DFT results

DFT-LDA run on indium(III) antimonide (InSb), (010) film, about 9 Å thick, with Bi for the outermost Sb finished: mean distance to the nearest neighbour = 3.020 Å, height between the outermost atoms = 6.122 Å, distance from a replaced site to the nearest atom of the rest of the film = 3.032 Å
HSE06 hybrid DFT run on BaSrHfTiO₆ in F4̄3m finished: calculated band gap = 3.89 eV
PW91 run on zinc-blende aluminum nitride, Ge(Al), 3.7% Ge (remark: doubtful) finished: net spin moment of the cell = 0.001 μB, largest spin moment on one atom = 0.000 μB
MACE-MPA-0 (machine-learned potential) run on barium hexaboride (BaB₆) in Pm3̄m, Sr(Ba), 1 in 4 finished: substitution energy = -0.24 eV
DFT (PBEsol) run on Hf₂CSi in Imm2, O(C), 1 in 8 finished: substitution energy = -3.32 eV
DFT (PBEsol) run on Ta₂WRu in P4/mmm, Ti(Ta), 1 in 16 finished: substitution energy = -0.40 eV
DFT (PBEsol) run on niobium tetratelluride (NbTe₄) in P4/mcc, (110) surface plane, 9.4 Å film (remark: doubtful: it includes the strain energy of another functional's geometry) finished: surface energy = 0.24 J/m2
DFT (PBEsol) run on GaAlNP in P3m1, (112̄0) surface plane, 5.2 Å film finished: calculated band gap = 1.27 eV
DFT (PBE) run on 4H-zinc sulphide, (112̄0) surface plane, 3.8 Å film finished: calculated smallest direct gap = 3.001 eV; vs observed: bulk ZnS (4H, P63mc): band gap = 3.85 eV
r2SCAN meta-GGA run on Li₃AlGa₂S₃Se₃ in Cm, (010) surface plane, 11.0 Å film finished: mean distance to the nearest neighbour = 2.373 Å, distance between the film's outermost nuclei = 11.03 Å, shortest distance between two atoms = 2.273 Å
r2SCAN meta-GGA run on Si₂CN₄ in Aea2, Va(Si)⁰, 28-atom cell, from the pure elements (remark: doubtful: it includes the strain energy of another functional's geometry) finished: formation energy = 11.97 eV
DFT-LDA run on ordered Sb₂Te₂.₅Se₀.₅ in P1, Se(Sb)⁰ (site 2 of 4), 30-atom cell finished: calculated gap between filled and empty levels = 0.000 eV
DFT (PBEsol) run on cubic magnesium silicide, (110) surface plane, 4.5 Å film finished: surface energy = 0.81 J/m2
DFT (PBE) run on Mn₂Co₂₁B₆ in Fm3̄m finished: density of states within about 0.4 eV of the Fermi level = 1.174 states/eV per atom, spin polarisation near the Fermi level = -32.34 %, largest spin moment on one atom = 2.802 μB
DFT (PBEsol) run on sodium sulphate (Na₂SO₄) in Cmcm finished: lattice constant a = 5.619 Å, lattice constant b = 8.941 Å, lattice constant c = 6.951 Å; vs observed: a = 5.627, b = 8.966, c = 6.974 Å (diffraction, on the paper's own axes)
r2SCAN meta-GGA run on TiNbRu₄Al₂ in R3̄m, Va(Ru)⁰ (next to 4 Al, 3 Nb and 1 Ti), 32-atom cell (remark: doubtful) finished: density of states within about 0.4 eV of the Fermi level = 0.487 states/eV per atom